[TPSS] Ti2AlN [P63/mmc], +2% uniaxial strain along [1-100]: computed E_g = 0.0 eV [experiment: unstrained Ti2AlN (MAX phase, P63/mmc): band gap = 0 eV (a metal, no gap)]
[Stillinger-Weber (force field)] ordered Cd0.125Hg0.5Zn0.375S [R3m, rhombohedral]: K_0 = 81 GPa
[DFT-HSE06] ordered Cs0.5Rb0.5VN2 [F-43m, cubic], +2% uniaxial strain along [110]: crystallographic density D_x = 4.440 g/cm³, ⟨d_NN⟩ = 2.183 Å, d_min(Cs–first shell) = 3.389 Å, largest Cs–ligand distance in the first coordination shell = 3.605 Å, mean strain normal to the load axis = -0.617 %
[DFT-PBEsol] MgO3Zn2 [P3m1, trigonal], +4.5% biaxial strain in the (0001) plane: strain energy E_s = 33.86 meV/atom, average in-plane stress (tensile positive) = 10.37 GPa
[DFT-HSE06] CsNO3 [R32]: conduction-band effective mass = 1.45 m₀
[MS-B86bl] FeIr2Zr [P4/mmm, tetragonal]: density of states within about 0.4 eV of the Fermi energy = 0.775 states/eV per atom, spin polarisation of the electronic states near the Fermi level = -16.18 %, maximum spin magnetic moment on a single atom = 1.966 μ_B
[DFT (LDA)] CsRbSe [F-43m, cubic]: Poisson's ratio ν_H in the Hill approximation = 0.364, isotropic aggregate V_P = 2.678 km/s, transverse sound velocity v_t of the polycrystalline aggregate = 1.237 km/s, Debye temperature derived from elastic moduli = 119.2 K
[vdW-DF-cx] Al2Mg2S3Te2 [P-3m1, trigonal]: average volume per atom = 24 Å³ per atom
[DFT-r2SCAN] ZrTiSb [P4/nmm]: intrinsic resistivity at 300 K = 27 μΩ·cm
[PET-OMat-S+D3(BJ) (machine-learned potential)] CaILiTe [R3m, rhombohedral]: softest optical mode frequency at q = 0 (negative if unstable) = 16.76 cm⁻¹
[evGW@r2SCAN] Sr2ZnS2F2 [P-4m2]: computed smallest valence-to-conduction band gap at the same k-point = 5.000 eV
[DFT-HSE06] cubic ZrO2 [Fm-3m]: computed E_g = 5.0 eV [experiment: band gap = 5.8 eV (cubic fluorite, indirect)]
[N12] RbCaIrH6 [F-43m]: conduction-band effective mass = 0.71 m₀
[DFT-PBEsol] Cl2F2PdRb2 [Pmm2, orthorhombic]: K_0 = 16 GPa
[DFT-PBEsol] Cu2GaZr [Fm-3m, cubic]: average volume per atom = 15 Å³ per atom
[MACE-MPA-0 (machine-learned potential)] B2GeMgO6 [R-3, rhombohedral]: modulus of rigidity (Hill average) = 101.4 GPa, VRH Young's modulus = 250.9 GPa, elastic stiffness constant C11 = 387.3 GPa, elastic stiffness constant C12 = 103.7 GPa, elastic stiffness constant C13 = 62.94 GPa, elastic stiffness constant C33 = 244.4 GPa
[rev-vdW-DF2] Y2RuNiZn [Imm2], -2% biaxial strain in the (001) plane: density of states within about 0.2 eV of the Fermi energy = 0.614 states/eV per atom
[BLYP] FNSr2 [R-3m, rhombohedral]: average volume per atom = 20 Å³ per atom
[WC] Cr5Ti [C2/m, monoclinic], -0.8% biaxial strain in the (010) plane: density of states within about 0.2 eV of the Fermi energy = 0.640 states/eV per atom, strain energy E_s = 1.567 meV/atom, average in-plane stress (tensile positive) = -2.704 GPa
[DFT-HSE06] Mo3S8Te [R-3m, rhombohedral]: magnetic moment per atom = 0.3 μB/atom
[SG4] GeO4Zr [Cmmm, orthorhombic] (remark: without LO-TO splitting): highest optical phonon frequency at Γ = 781 cm⁻¹ [experiment: GeO4Zr (I41/a): highest zone-centre phonon = 802 cm⁻¹ (powder, Raman spectroscopy)]
[DFT-r2SCAN] V2FePd5 [I4/mmm], on the lattice of Co2FePd5: magnetic moment per atom = 0.5 μB/atom
[DFT (LDA)] HfZr3S8 [Pm] (remark: doubtful): conduction-band effective mass = 0.52 m₀
[DFT-PBEsol] RbCaSbI6 [P312]: computed E_g = 2.5 eV